First-principles data

Cs2RbGaOS2 (P2_1/c, #14)
functional: an optimally tuned hybrid (PBE-based)
tuned short-range Hartree–Fock exchange fraction: 34.2 %
spread of the WF selected for tuning: 2.87 Å²

layered perovskite Nd2Ti2O7
functional: DFT-r2SCAN
cell volume per atom: 12.4 Å3/atom
lab value: volume 12.26 Å³/atom (293 K, diffraction)

Ag2CuTaTe4 (P-42m, #111), temperature: 600, bands: hse06, carriers: electrons, doping: 19
functional: r2SCAN's bands fitted to HSE06's (with spin-orbit coupling)
band gap used in the calculation (HSE06 with spin-orbit coupling): 1.71 eV

CaPt3S4 (Pm-3n, #223)
functional: DFT-r2SCAN
volumetric mass density: 8.55 g/cm^3
signed distance to the hull of all other phases (positive above): 67 meV/atom
DOS at the Fermi level: 0.04 per eV per atom

Y4Cr2NbSbO14 (C2, #5)
functional: r2SCAN+U
cell volume per atom: 12.0 Å3/atom

InWN2 (P-6m2, #187)
functional: DFT-PBEsol
cell volume per atom: 12.9 Å3/atom

MgSnN2 (Pbam, #55)
functional: DFT-HSE06
ΔHf: -0.35 eV atom⁻¹

monoclinic Bi4Ti3O12
functional: r2SCAN+U
cell volume per atom: 12.9 Å3/atom
lab value: Bi4Ti3O12 (Fmmm): volume 12.97 Å³/atom (diffraction)